Computed values

Q: What does PBE give for cubic spinel zinc thioaluminate (+0.8% [110] uniaxial strain)?
A: The harmonic mean of the directional hole effective masses is 0.641 m_e, the strain energy is 0.389 meV per atom and the uniaxial stress σ (positive in tension) is 0.950 GPa.

Q: What does rev-vdW-DF2 give for Mo1 Ru1 in No. 187 (7.5 GPa)?
A: The V/N is 14 Å^3/atom.

Q: What does PBEsol give for zinc sulfide in No. 186 (+1.5% (0001) biaxial strain)?
A: The unit-cell parameter a is 3.843 Å, the lattice parameter c is 42.88 Å, the volumetric mass density is 4.130 g/cm³, the average nearest-neighbour interatomic distance is 2.324 Å, the shortest center-to-vertex distance in the Zn coordination polyhedron is 2.323 Å and the longest Zn–neighbour distance in the first coordination sphere is 2.340 Å.
In the lab, unstrained ZnS (α, hexagonal, P63mc) shows a density of 3.98 g/cm³.

Q: What does PBE give for L10 iron palladium in No. 123 (antiferromagnetic order between adjacent (001) planes) (remark: doubtful: it includes the strain energy of another functional's geometry)?
A: The E − E_FM (reference started ferromagnetic) is 76.28 meV per Fe atom.

Q: What does PET-OMat-S (machine-learned potential) give for Ga3P2As in P3m1?
A: The bulk modulus K is 70 GPa.

Task: estimate the HSE06 result for titanium monosilicide in No. 216 (remark: doubtful: the step to a band edge, which was taken from another method's bands, may not hold here).
Answer: calculated energy gap 0.7 eV
In the lab, TiSi (Pnma) shows a band gap of 0 eV (metallic, no gap).

Task: estimate the MACE-MPA-0 (machine-learned potential) result for yttrium orthoaluminate in No. 155 (+2% (0001) biaxial strain).
Answer: V/N 12 Å^3/atom
As measured, unstrained YAlO3 (P63/mmc) has a volume of 12.34 Å³/atom (diffraction).

Task: estimate the PBEsol result for zinc-blende Si0.5Ge0.5 (+2% strain along [111], no Poisson relaxation).
Answer: average nearest-neighbour interatomic distance 2.417 Å, shortest center-to-vertex distance in the Si coordination polyhedron 2.417 Å and longest Si–neighbour distance in the first coordination sphere 2.439 Å

Task: estimate the r2SCAN result for La2O2Se in P-3m1 (-0.5% biaxial strain in the (10-10) plane).
Answer: effective mass of electrons 0.89 m_e

Q: What does HSE06 give for a 2D form of titanium nitride bromide?
A: The electron affinity χ is 5.4 eV.

Task: estimate the r2SCAN result for rhombohedral germanium telluride.
Answer: V/N 28 Å^3/atom
In the lab, GeTe (Fm-3m) shows a volume of 26.81 Å³/atom (diffraction).

Task: estimate the PET-MAD-S 1.6 (machine-learned potential) result for Ge1 Pd2 Pt2 Si1 in No. 8 (-2.4% [010] uniaxial strain) (remark: doubtful).
Answer: strain energy 1.490 meV per atom and uniaxial stress σ (positive in tension) -1.168 GPa

Task: estimate the PET-MAD-S 1.6 (machine-learned potential) result for t-tellurium.
Answer: G_VRH 8.05 GPa, Hill-averaged Young's modulus 20.96 GPa, stiffness matrix element C11 22.51 GPa, stiffness matrix element C12 8.96 GPa, stiffness matrix element C13 17.65 GPa and stiffness matrix element C33 45.07 GPa
When Te (P3121) is measured, the shear modulus is 16.7 GPa (A8), the Young's modulus is 41 GPa, the C11 is 33 GPa (single crystal), the C12 is 8.45 GPa (single crystal), the C13 is 24.9 GPa (single crystal) and the C33 is 72.2 GPa (trigonal, single crystal).

Q: What does PBEsol give for Pb1 S2 Yb1 in No. 166?
A: The volumetric mass density is 7.798 g/cm³, the average nearest-neighbour interatomic distance is 2.832 Å, the unit-cell parameter a is 4.040 Å, the lattice parameter c is 20.08 Å and the mean bond length between the S site and its 6 nearest neighbours is 2.873 Å.

Q: What does PBEsol give for ordered Cd0.5Hg0.5S in No. 156 (-3.6% (10-10) biaxial strain) (remark: doubtful: the gap is so narrow that the bands may be crossed or inverted)?
A: The calculated energy gap is 0.1 eV.

Task: estimate the rVV10 result for CuZnO2 in P3m1.
Answer: electronic DOS in a window of about ±0.4 eV centered on the Fermi energy 0.629 states/eV per atom and largest single-site spin moment (m_max) 0.001 μ_B

Q: What does r2SCAN give for theta-alumina (-1.5% (001) biaxial strain)?
A: The V/N is 9 Å^3/atom.
When unstrained Al2O3 (C2/m) is measured, the volume is 9.37 Å³/atom (diffraction).

Q: What does MEAM (force field) give for Pd5Al3 in Pbam (-1.5% biaxial strain in the (010) plane)?
A: The V/N is 13 Å^3/atom.

Task: estimate the PBEsol result for Be1 Hg3 S3 Se1 in No. 160.
Answer: V/N 23 Å^3/atom

Task: estimate the optB88-vdW result for Li2PtGa in F-43m (-3% biaxial strain in the (110) plane).
Answer: electronic DOS in a window of about ±0.2 eV centered on the Fermi energy 0.327 states/eV per atom and mean Fermi velocity ⟨v_F⟩ 8.765 10⁵ m/s

Q: What does mBJ give for LiMnPO4 in I-4?
A: The magnetic moment per atom is 0.7 μB per atom.

Task: estimate the PBE+D3(BJ) result for ordered WSe0.25S1.75 in No. 160 (-1% (0001) biaxial strain).
Answer: static dielectric constant κ 12

Q: What does LDA give for Ge1 N2 O1 Si1 in No. 4 (-1% (100) biaxial strain)?
A: The strain energy is 1.874 meV per atom and the average in-plane stress (σ_xx + σ_yy)/2 (tensile > 0) is -2.293 GPa.

Q: What does r2SCAN+D3(BJ) give for H5 Nb1 in No. 87?
A: The electronic DOS in a window of about ±0.2 eV centered on the Fermi energy is 0.289 states/eV per atom.

Task: estimate the PBEsol result for B2 nickel monoaluminide (-1% [111] uniaxial strain) (remark: without LO-TO splitting).
Answer: highest phonon wavenumber at q = 0 (without LO–TO splitting) 318 1/cm

Q: What does revPBE+D3(BJ) give for As1 K4 P1 Zn1 in No. 160?
A: The calculated smallest direct gap is 1.154 eV.

Task: estimate the optB88-vdW result for Li1 Nb1 O6 Sr1 Zr1 in No. 216 (remark: doubtful).
Answer: harmonic mean of the directional hole effective masses 1.466 m_e

Task: estimate the PBE0 result for ordered Hf0.75Zr0.25S2 in No. 115 (12 GPa).
Answer: calculated energy gap 2.0 eV

Task: estimate the PBEsol result for Li2PdPbO4 in I-4m2.
Answer: volumetric mass density 7.367 g/cm³, average nearest-neighbour interatomic distance 2.155 Å, unit-cell parameter a 4.455 Å, lattice parameter c 8.893 Å and mean bond length between the Li site and its 4 nearest neighbours 2.223 Å

Q: What does MACE-MPA-0 (machine-learned potential) give for In4Ga3AlN8 in P-4?
A: The bulk modulus K is 133 GPa.

Q: What does PBE give for C1 N3 Zr4 in No. 221?
A: The V/N is 12 Å^3/atom.

Q: What does PBEsol give for a 2D form of Ga1 Na1 Se2 (keeping the InGaSe2 lattice)?
A: The electronic DOS in a window of about ±0.2 eV centered on the Fermi energy is 1.270 states/eV per atom.